Simulation summary

[r²SCAN] Ta₃W₂Cr₃N₄ (P4mm): V/N = 11.3 Å³ per atom
[GGA-PBEsol] MgZn₂O₃ (I4̄m2), under biaxial strain of +2.4% in the (001) plane, other dimensions fixed: calculated smallest direct gap = 1.279 eV; vs lab value: MgZn2O3 (alloy, P63mc): band gap = 3.99 eV (film, optical transmission)
[PBE+D3(BJ)] Mo₃ReS₈ (Imm2): average DOS within approximately ±0.4 eV of the Fermi level = 0.242 states/eV per atom
[r²SCAN] NbGa₂ (P6/mmm): minimum optical phonon frequency ω_min at the Γ point (imaginary modes negative) = 82.08 1/cm
[MACE-MPA-0 (machine-learned potential)] FeF2 (P42/mnm): bulk elastic modulus = 104 GPa; vs lab value: bulk modulus = 100 GPa
[r²SCAN] LaLuAl2O6 (I-42m), +3% biaxial strain in the (001) plane: cell parameter a = 5.414 Å, cell length c = 7.372 Å, mass per unit volume = 7.128 g/cm³, mean nearest-neighbour distance = 1.998 Å, minimum distance from La to its nearest neighbors = 2.470 Å, longest La–X distance (X = first-shell neighbor) = 2.896 Å
[GGA-PBEsol] Hf₂GeTiO₈ (P4̄m2): mass per unit volume = 8.112 g/cm³, mean nearest-neighbour distance = 1.959 Å, cell parameter a = 3.446 Å, cell length c = 10.44 Å, average Ge-site bond length (4 nearest neighbors) = 1.932 Å
[GFN1-xTB (tight binding)] diamond-cubic Ge (Fd3̄m): average DOS within approximately ±0.2 eV of the Fermi level = 0.022 states/eV per atom, arithmetic mean of the Voigt and Reuss shear moduli = 32.76 GPa, Young's modulus (Voigt–Reuss–Hill average) = 84.93 GPa, relative energy vs. the Pm3̄m polymorph = -362.7 meV per atom, ν_VRH = 0.296, Vickers hardness (empirical model) = 4.947 GPa; vs lab value: shear modulus = 54.5 GPa (isotropic aggregate from single-crystal elastic data), Young's modulus = 130 GPa, Poisson's ratio = 0.207 (isotropic average of measured elastic constants), Vickers hardness = 780 kgf/mm² (diamond)
[GGA-PBEsol] Ti (Im-3m): average DOS within approximately ±0.2 eV of the Fermi level = 2.164 states/eV per atom, avg. Fermi velocity vF = 3.105 10⁵ m/s
[PET-OMAD-S (machine-learned potential)] Sc₂PtLi (Fm3̄m), constrained to the Sc₂PtGa lattice (remark: without LO-TO splitting): highest optical phonon frequency at Γ = 381 1/cm
[rSCAN] TaSiC2 (P63mc): average DOS within approximately ±0.2 eV of the Fermi level = 0.317 states/eV per atom
[GGA-PBE] WPt (P4/mmm), ε_[110] = -3%, uniaxial: V/N = 15.5 Å³ per atom
[GGA-PBEsol] wurtzite GaN (P6₃mc), shear strain of +4.5% between the [11̄00] and [0001] directions: minimum optical phonon frequency ω_min at the Γ point (imaginary modes negative) = 137.4 1/cm
[GGA-PBE] GaAlN₂ (P3m1), biaxial ε∥ = +1%, (0001) plane: static relative permittivity = 10.0
[MACE-MPA-0 (machine-learned potential)] Nb₃CN₂ (P3̄m1) (remark: without LO-TO splitting): highest optical phonon frequency at Γ = 544 1/cm
[GGA-PBE] Ga4N3Bi (P-4m2): calculated bandgap energy = 0.00 eV
[PET-OMat-S (machine-learned potential)] InGa₄AsSb₄ (R3m), biaxial ε∥ = +1%, (0001) plane: E_strain = 1.770 meV per atom, average in-plane stress (σxx + σyy)/2 (tensile > 0) = 0.924 GPa
[r²SCAN] Sn₄SSe₃ (Pm): calculated smallest direct gap = 1.013 eV; vs lab value: Sn4SSe3 (alloy, Pnma): band gap = 0.99 eV (77 K)
[PET-MAD-S 1.6 (machine-learned potential)] BePbAs₂ (R3m): arithmetic mean of the Voigt and Reuss shear moduli = 34.38 GPa, Young's modulus (Voigt–Reuss–Hill average) = 85.87 GPa, C11 = 105.2 GPa, C12 = 29.80 GPa, C13 = 29.92 GPa, C33 = 124.4 GPa
[GW (G0W0@PBE)] wurtzite AlN: calculated smallest direct gap = 5.781 eV; vs lab value: band gap = 6.2 eV (adamantine, 300 K)
[GGA-PBEsol] WCrO4 (Cmmm) (remark: doubtful: the cell's symmetry or starting geometry may have kept it from a lower structure): V/N = 10.4 Å³ per atom
[GGA-PBEsol] cubic PbHfO3 (Pm-3m), at 4 GPa, started as Pmmm: calculated bandgap energy = 2.40 eV; vs lab value: PbHfO3 (perovskite, Pbam) at ambient pressure: band gap = 3.4 eV (optical measurement)
[WC] ZrSn₂PtSe₈ (C2/m) (remark: doubtful: the gap is so narrow that the bands may be crossed or inverted): calculated smallest direct gap = 0.218 eV
[PET-OMAD-S+D3(BJ) (machine-learned potential)] YGaAlN₃ (P3m1): formation energy from the elements = -1.11 eV/atom